Simulation summary

[DFT-PBEsol] tetragonal Ca2In [I4/mmm, No. 139] (remark: doubtful): DOS within ~0.2 eV of EF = 0.680 states/eV per atom, energy per atom referenced to the P-62m structure = 28.27 meV/atom
[DFT-HSE06] cubic Pt7Cu [Fm-3m, No. 225], +2% (001) biaxial strain: DOS within ~0.2 eV of EF = 0.662 states/eV per atom
[DFT-r2SCAN] HfPt3Si4 [Pm]: DOS within ~0.2 eV of EF = 0.317 states/eV per atom
[DFT-PBEsol] cubic IrAg7 [Fm-3m, No. 225]: DOS within ~0.2 eV of EF = 0.419 states/eV per atom
[N12] monoclinic Cu2HgPbSeTe3 [Cm, No. 8]: DOS within ~0.2 eV of EF = 0.251 states/eV per atom
[OFR2] trigonal NbSn2SSe5 [P3m1, No. 156], at a pressure of 1.5 GPa: DOS within ~0.2 eV of EF = 0.274 states/eV per atom
[optPBE-vdW] tetragonal FeNiLi2 [P4mm, No. 99]: DOS within ~0.2 eV of EF = 0.897 states/eV per atom, average vF = 2.922 10⁵ m/s, spin polarization around the Fermi energy = -52.72 %, maximum site-projected spin moment = 2.545 μ_B, magneto-crystalline anisotropy energy per atom (positive values indicate an easy axis) = 0.000 meV/atom, magnetocrystalline anisotropy constant K (K > 0 for an easy axis) = 0.001 MJ/m³
[DFT-r2SCAN] TaCr2B4 [Immm]: DOS within ~0.2 eV of EF = 0.652 states/eV per atom
[DFT (LDA)] cubic Cs2TaBr6 [Fm-3m, No. 225]: DOS within ~0.2 eV of EF = 1.092 states/eV per atom
[DFT-HSE06] MnCoGe [P63/mmc]: DOS within ~0.2 eV of EF = 0.293 states/eV per atom, spin polarization around the Fermi energy = -17.77 %, maximum site-projected spin moment = 3.965 μ_B [experiment: ordered moment = 2.4 μB (hexagonal Ni2In-type, for Mn, NMR)]
[MS-B86bl] tetragonal Ti5Rh3 [P4/mmm, No. 123]: DOS within ~0.2 eV of EF = 0.700 states/eV per atom
[LDA (VWN)] cubic Ta3Zn [Pm-3n, No. 223] (remark: doubtful): DOS within ~0.2 eV of EF = 1.291 states/eV per atom
[PBEsol+SOC] hexagonal YNiGe [P63/mmc, No. 194]: DOS within ~0.2 eV of EF = 0.823 states/eV per atom
[DFT (LDA)] monoclinic Hf2VSe4Te2 [C2/m, No. 12]: DOS within ~0.2 eV of EF = 0.601 states/eV per atom, spin polarization around the Fermi energy = 72.04 %, maximum site-projected spin moment = 1.605 μ_B
[DFT (LDA)] rhombohedral Ag7Cu [R-3m, No. 166]: DOS within ~0.2 eV of EF = 0.266 states/eV per atom
[DFT-PBEsol] AlB2-type tantalum diboride, -1.5% [0001] uniaxial strain, lateral dimensions fixed: DOS within ~0.2 eV of EF = 0.309 states/eV per atom, average vF = 9.178 10⁵ m/s, elastic strain energy = 3.297 meV/atom, uniaxial stress σ (positive in tension) = -7.669 GPa